DFT results

Calculations on rhombohedral MgS₂Se₂Zn₃ in R3m, No. 160 (+1% uniaxial strain along [0001]) with MACE-MPA-0 (machine-learned potential) yield a V/N of 22.9 Å3/atom.
With DFT (PBEsol), we obtain for tetragonal AgAuCuSbSe₄ in I4̄, No. 82 a V/N of 25.0 Å3/atom.
With r²SCAN+SOC, we obtain for tetragonal AlInNa₂S₄ in I4̄, No. 82 a V/N of 24.4 Å3/atom.
With HISS, we obtain for tetragonal Cu₂HgS₄Sn in I4̄2m, No. 121 a V/N of 21.3 Å3/atom.
Calculations on tetragonal Ba₂LaNbO₆ in I4/m, No. 87 with HSE06 hybrid DFT yield a V/N of 16.0 Å3/atom. In experiments on Ba2LaNbO6 (C2/m), the volume is 16.10 Å³/atom (diffraction).
Calculations on RuPtO4 in Cmmm (at 6 GPa) with r2SCAN meta-GGA yield a V/N of 10.4 Å3/atom.
With DFT-LDA, we obtain for monoclinic IrPt₁₀Rh in C2/m, No. 12 a V/N of 14.6 Å3/atom.
With MS-PBEl, we obtain for LaMn2AlGaC in P4mm a V/N of 15.1 Å3/atom.
Calculations on trigonal As₂CsK₂Rb₃ in P3m1, No. 156 (at 3 GPa) with HISS yield a V/N of 35.5 Å3/atom.
Calculations on tetragonal AlCd₂NaS₄ in I4̄2m, No. 121 with HSE06 hybrid DFT yield a V/N of 24.2 Å3/atom.
With HSE06 hybrid DFT, we obtain for Pt3Au6ZnHg2 in Cmm2 (+2% biaxial strain in the (100) plane) a V/N of 17.4 Å3/atom.
Calculations on tetragonal Ge₂Mn₂Y in I4/mmm, No. 139 with DFT-LDA yield a V/N of 15.7 Å3/atom.